First-principles data

crystal  space group  case  functional  remark  result  measured
hexagonal HfTaN<sub>2</sub>  P-6m2, no. 187  at 4 GPa  DFT (PBEsol)  -  change in volume -1.206 %  -
orthorhombic V<sub>2</sub>GeO<sub>4</sub>F<sub>2</sub>  Pnma, no. 62  -  DFT (PBEsol)  -  net magnetic moment 0.44 μB/atom  -
hexagonal ZrMn<sub>6</sub>Sn<sub>6</sub>  P6/mmm, no. 191  -  DFT (r2SCAN)  -  largest spin moment on one atom 2.653 μB  ordered moment 2.11 μB (for Mn, at 2 K, by neutron diffraction)
trigonal WMo<sub>3</sub>S<sub>4</sub>Se<sub>4</sub>  P3m1, no. 156  -  r2SCAN+D3(BJ)  -  lattice constant a 3.234 Å; lattice constant c 25.35 Å; density 6.623 g/cm³; mean distance to the nearest neighbour 2.456 Å; shortest distance from Mo to its first shell of neighbours 2.407 Å; longest distance from Mo to its first shell of neighbours 2.520 Å  -
HfZr4Ti3Si8  Pm  +1.5% biaxial strain in the (001) plane, other dimensions held  DFT (PBE)  -  density of states within about 0.4 eV of the Fermi level 0.386 states/eV per atom; energy relative to the unstrained cell 7.551 meV/atom; mean in-plane stress, positive in tension 4.765 GPa  -
WMoS2Se2  P-6m2  +2% uniaxial strain along [1-100]  PBE+D3(BJ)  -  lowest optical phonon at the zone centre (negative if imaginary) 28.43 cm⁻¹  -
wurtzite gallium nitride  -  +0.5% uniaxial strain along [11-20]  Tersoff (force field)  -  lowest optical phonon at the zone centre (negative if imaginary) 153.1 cm⁻¹  -
cubic diantimony tetroxide (SbO<sub>2</sub>)  Fm-3m, no. 225  -  SCAN  doubtful: it includes the strain energy of another functional's geometry  formation energy -1.05 eV/atom  Sb2O4 (orthorhombic, Pna21): formation enthalpy -908 kJ/mol
rhombohedral In<sub>3</sub>ScO<sub>6</sub>  R3, no. 146  -2% biaxial strain in the (0001) plane  PET-MAD-S 1.6 (machine-learned potential)  -  volume 12.2 Å³/atom  -
orthorhombic Al<sub>8</sub>As<sub>7</sub>P  Pmm2, no. 25  -  DFT (PBEsol)  -  hole mass (harmonic mean over directions) 0.243 m_e; shear modulus (Hill average) 40.24 GPa; Young's modulus (Hill average) 102.2 GPa; Poisson's ratio (Hill average) 0.270; Vickers hardness (empirical estimate) 6.076 GPa  -
orthorhombic Ta<sub>2</sub>NbCo<sub>3</sub>Ge<sub>3</sub>  Ima2, no. 46  -  DFT (PBE)  -  formation energy -0.35 eV/atom  -
monoclinic Sn<sub>2</sub>Ge<sub>3</sub>Se<sub>2</sub>Te<sub>3</sub>  Cm, no. 8  +3% biaxial strain in the (001) plane  DFT (PBEsol)  -  volume 27.9 Å³/atom  -